Simulation summary

formula  space group  system  experimental value  method  remark  result
Cd$_{6}$S$_{4}$TeSe  C2  -  -  BLYP  doubtful: it includes the strain energy of another functional's geometry  mixing enthalpy with respect to C2/c Cd$_{3}$S$_{2}$Se and C2/c Cd$_{3}$S$_{2}$Te 1.032 meV/atom
CrP  C2/c  -  -  mBEEF  -  density of states N(E) averaged over approximately E$_{F}$ ± 0.4 eV 0.748 states/eV per atom
CaNi4Sn2  I4/mcm  (101) surface, 10.9 Å film  -  HSE06  -  electron work function 3.9 eV
FeGe$_{2}$  P4$_{2}$/mnm  -  -  PBEsol+DMFT  -  largest screened d-shell local moment in the paramagnetic phase 0.081 Bohr magnetons; highest instantaneous on-site magnetic moment of the d electrons 1.638 Bohr magnetons; quasiparticle mass enhancement 1.257
Ni$_{2}$MgAsO$_{6}$  R3  cobalt substitutional on nickel (Co$_{Ni}$) (site 2 of 2), 1 in 8  -  PBEsol  -  density of states N(E) averaged over approximately E$_{F}$ ± 0.4 eV 0.241 states/eV per atom; spin polarization P close to the Fermi level 60.62 %; net spin magnetisation per cell 11 Bohr magnetons; maximum local spin moment 1.307 Bohr magnetons
B4 MgSe  -  bismuth substitutional on magnesium (Bi$_{Mg}$), 1 in 24  -  MACE-MPA-0+D3(BJ) (machine-learned potential)  -  substitution energy 3.0 eV
PtFe$_{3}$  -  thin (100)-oriented layer, about 7 Å thick  -  HSE06  -  electron work function 4.4 eV
CuAgCs$_{2}$O$_{4}$(010)  Amm2  7.8 Å film  -  PBEsol+DMFT  -  largest screened d-shell local moment in the paramagnetic phase 0.022 Bohr magnetons; highest instantaneous on-site magnetic moment of the d electrons 0.828 Bohr magnetons
Sr$_{3}$B$_{2}$O$_{6}$  R$\bar{3}$c  germanium substitutional on boron (Ge$_{B}$), 1 in 8  -  rev-vdW-DF2  -  net spin magnetisation per cell 1 Bohr magnetons; maximum local spin moment 0.266 Bohr magnetons
ZnPd$_{4}$Sc$_{5}$(101)  P4/mmm  9.6 Å film  -  PBEsol  -  electron work function 3.8 eV
Ga$_{3}$Ni$_{2}$Mn  P4/mmm  -  -  PBEsol  -  ΔH$_{f}$ -0.3 eV/atom
Pd$_{4}$RhCa$_{5}$  P4/mmm  -  -  r²SCAN+rVV10  -  atomic volume 21 Å3/atom
InV$_{4}$C$_{2}$Sb  P$\bar{6}$m2  tantalum substitutional on vanadium (Ta$_{V}$) (site 2 of 2), 1 in 16  -  SevenNet-0 (machine-learned potential)  -  substitution energy -0.2 eV
LaBiO4  -  (001) film, about 10 Å thick (on the ordered crystal's own axes), with S for the outermost O  -  HLE16  -  conduction band minimum below the vacuum level 7.0 eV
ZnCu$_{5}$Sc$_{6}$(010)  Cmmm  6.8 Å film  -  r2SCAN  doubtful  density of states N(E) averaged over approximately E$_{F}$ ± 0.2 eV 0.850 states/eV per atom
NiB$_{4}$  R$\bar{3}$m  -  -  PBEsol  -  density of states N(E) averaged over approximately E$_{F}$ ± 0.4 eV 0.182 states/eV per atom
MgYAu2  P4/mmm  -  -  r2SCAN  -  unit-cell parameter a 3.438 Å; c-axis lattice parameter 6.900 Å; mass per unit volume 10.33 g/cm3; mean distance to the closest neighbouring atom 2.943 Å; average distance d$_{avg}$ from Au to the 14 nearest atoms 3.180 Å
SnGeHf$_{2}$Br$_{12}$  C2/m  -  -  r²SCAN+rVV10  -  mass per unit volume 4.969 g/cm3; mean distance to the closest neighbouring atom 2.634 Å; unit-cell parameter a 13.20 Å; b-axis length 11.48 Å; c-axis lattice parameter 6.798 Å; lattice parameter β (conventional cell) 101.9 °
Sn$_{3}$Mg$_{6}$Sr$_{2}$  P31m  -  -  HSEsol  -  density of states N(E) averaged over approximately E$_{F}$ ± 0.4 eV 0.271 states/eV per atom
Sc$_{2}$Fe$_{2}$CSn$_{2}$(010)  C2/m  6.7 Å film  -  r²SCAN+rVV10  -  surface energy γ 1.7 J m-2
Rh2Pt4In3Sn5  Pm  -  -  HSE06  -  ΔH$_{f}$ -0.6 eV/atom
Bi2O2Te  I4/mmm  Mn substituting for Bi, 1 in 10  -  r2SCAN  -  net spin magnetisation per cell 4 Bohr magnetons; maximum local spin moment 3.364 Bohr magnetons
Hf$_{2}$PSe$_{2}$  R$\bar{3}$m  molybdenum substitutional on hafnium (Mo$_{Hf}$), 1 in 14  -  r2SCAN  doubtful: it includes the strain energy of another functional's geometry  substitution energy 2.6 eV
CoY$_{2}$MgC  P4/mmm  -  -  HSE06  -  elastic constant C$_{33}$ 296.2 GPa; elastic constant C$_{44}$ 56.24 GPa; ν (Hill average) 0.263
Al$_{3}$GaN$_{4}$  P$\bar{4}$m2  mercury substitutional on aluminum (Hg$_{Al}$) (site 2 of 2), 1 in 24  Al0.75Ga0.25N (alloy, wurtzite, P63mc): band gap = 5.25 eV (film, 300 K, deep-UV photoluminescence)  HSE06  -  computed widest band gap in the vicinity of the Fermi level 3.206 eV; computed highest occupied to lowest unoccupied eigenvalue gap 0.514 eV; net spin magnetisation per cell 1 Bohr magnetons; maximum local spin moment 0.164 Bohr magnetons
CoSn4  P4/nbm  (100) surface, 9.3 Å film  -  HSE06  -  computed VBM–CBM gap 0.0 eV
Ni$_{3}$Cs$_{2}$S$_{4}$  P6$_{3}$/mmc  selenium substitutional on sulfur (Se$_{S}$) (site 1 of 2), 1 in 16  -  LDA  doubtful: it includes the strain energy of another functional's geometry  substitution energy 0.9 eV
Co$_{2}$CdF$_{6}$(10$\bar{1}$0)  P$\bar{3}$1m  17.9 Å film  -  HSE06  doubtful: the cells may be in different spin or electronic states, so their differences needn't come from the stated change  surface energy γ 0.7 J m-2
Ag4Al3  Immm  (100) surface, 7.6 Å film  -  HSE03  -  computed VBM–CBM gap 0.0 eV
RhPdO2  R-3m  (10-10) surface, 5.2 Å film  -  MS-PBEl  doubtful: it includes the strain energy of another functional's geometry  surface energy γ 1.6 J m-2
Ag$_{11}$Sr$_{3}$  C2/m  potassium substitutional on strontium (K$_{Sr}$) (16-fold site), 1 in 6  -  rMS-RPBEl  doubtful: it includes the strain energy of another functional's geometry  substitution energy 1.6 eV
Sn$_{2}$In$_{3}$RhSc$_{3}$(10$\bar{1}$0)  P$\bar{6}$2m  19.0 Å film  -  HSE06  -  electron work function 3.9 eV